Calculated properties

Crystal & Symmetry & System & Method & Remark & Result & experiment \\
\hline
CeNb$_{2}$N$_{4}$ & Pnma, No. 62 & - & r²SCAN & - & largest atomic moment 0.40 μB; magnetisation 0.00 T; size of the spin polarisation at Fermi level 0.00 %; lead of parallel spins over the best other order -6 meV per magnetic atom & - \\
Ba$_{2}$Al$_{7}$Si & P4mm, No. 99 & (001) face & r²SCAN & - & surface energy 0.87 J/m² & - \\
AgGaP$_{2}$S$_{6}$ & C2, No. 5 & - & r²SCAN+D4 & - & energy of formation -0.40 eV per atom & - \\
kirchhoffite (CsSi$_{2}$BO$_{6}$) & - & - & r²SCAN & - & volume 13.8 Å³ per atom & volume = 13.66 Å³/atom (diffraction) \\
HgH$_{10}$C$_{6}$O$_{2}$ & P2$_{1}$/c, No. 14 & - & HSE06 & - & calculated band gap 4.32 eV & - \\
Te5O4F22 & I41/a & - & HSE06 & - & calculated band gap 5.42 eV & - \\
VMn$_{3}$P$_{4}$ & Pm, No. 6 & (101) face & PET-MAD, on structures that it relaxed and DFT didn't & on the second side of (101), next to Mn & barrier to splitting adsorbed H2 by a learned potential, which relaxed the structures 0.01 eV; transition-state energy for splitting H2 by a learned potential, which relaxed the structures -0.52 eV & - \\
ZnBe$_{2}$Se$_{3}$ & Cc, No. 9 & - & r²SCAN & - & electronic permittivity by r2SCAN 5.86 & - \\
In17GaAl6O36 & P1 & - & r²SCAN & - & net moment 0.00 μB per atom & - \\
TbCoO$_{3}$ & Pnma, No. 62 & - & r²SCAN & - & energy of formation -2.63 eV per atom & - \\
Ba$_{6}$ZrO$_{8}$ & Fm$\bar{3}$m, No. 225 & (410) face & r²SCAN & - & surface energy 0.58 J/m² & - \\
HfGe2 & Cmcm & - & r²SCAN, Reuss's bound at 300 K & - & Reuss bulk modulus at 300 K by r2SCAN 114.9 GPa & - \\
ReSbO6 & P21/m & - & r²SCAN+rVV10 & - & net moment 0.00 μB per atom & - \\
half-Heusler ScAuSn & F$\bar{4}$3m, No. 216 & - & r²SCAN & - & bulk modulus 101 GPa & - \\
fluorite-type NiSi$_{2}$ & - & (331) face, treated as non-magnetic & LDA & - & work function 4.91 eV & NiSi2 (Fm-3m): work function = 5.03 eV \\
Ta$_{27}$CN$_{27}$ & Amm2, No. 38 & treated as non-magnetic & r²SCAN & - & volume 10.7 Å³ per atom & - \\
Mg$_{7}$CdAl$_{8}$O$_{8}$N$_{8}$ & P1, No. 1 & - & HSE06 & - & energy of formation -1.98 eV per atom & - \\
α′-HfMo$_{2}$O$_{8}$ & - & - & HSE06 & - & volume 17.6 Å³ per atom & - \\
BaIr$_{2}$O$_{6}$ & R3, No. 146 & - & r²SCAN & - & energy of formation -1.39 eV per atom & - \\
BeCdSi2P4 & I-4 & - & r²SCAN & - & electronic permittivity by r2SCAN 9.39 & - \\
MgIr$_{4}$B$_{4}$ & P4$_{2}$/n, No. 86 & (130) face & r²SCAN & perhaps lowered by a distortion & surface energy 1.41 J/m² & - \\
Y$_{6}$Cu$_{2}$Ag & Immm, No. 71 & (101) face & r²SCAN+rVV10 & - & work function 3.46 eV & - \\
Sr2ZnS3 & Pnma & - & r²SCAN+rVV10 & - & energy of formation -1.96 eV per atom & - \\
Na$_{4}$SeS & P4/mmm, No. 123 & - & r²SCAN+rVV10 & - & bulk modulus 29 GPa & - \\
ZnAl$_{2}$GeN$_{4}$ & I$\bar{4}$2m, No. 121 & - & G0W0 from r²SCAN (with r²SCAN's spin-orbit coupling added) & - & calculated least direct gap by G0W0 with spin-orbit coupling 4.65 eV; calculated excess of the least direct gap over the band gap by G0W0 with spin-orbit coupling 0.02 eV & - \\
antiperovskite Sr$_{3}$SnO & Pm$\bar{3}$m, No. 221 & - & r²SCAN & - & volume 27.3 Å³ per atom & - \\
AgCu2SbTe4 & I-42m & (110) surface & r²SCAN+rVV10 & - & surface energy 0.40 J/m² & - \\
Y5Zr3N8 & R-3m & - & r²SCAN & - & volume 13.5 Å³ per atom & - \\
Mg$_{32}$Nb$_{15}$SbO$_{72}$ & P3, No. 143 & - & r²SCAN & - & density 4.43 g/cm³; energy above competing phases 0 meV/atom; cohesive energy 5.95 eV/atom & - \\
wurtz-stannite Cu$_{2}$MnSiSe$_{4}$ & - & neutral vacant Se site, in the selenium-rich limit & r²SCAN+rVV10 & - & defect formation energy 2.80 eV & - \\
Ti$_{2}$Ge & Pnma, No. 62 & (101) face & r²SCAN & - & work function 4.04 eV & - \\
Zr$_{2}$Zn$_{3}$Al & Pmm2, No. 25 & - & r²SCAN+rVV10 & - & elongation of the equilibrium shape 1; flatness of the equilibrium shape 1.14; mean surface energy of the equilibrium shape 1.931 J/m²; formation energy of a 5 nm particle -0.175 eV per atom; sphericity of the equilibrium shape 0.95 & - \\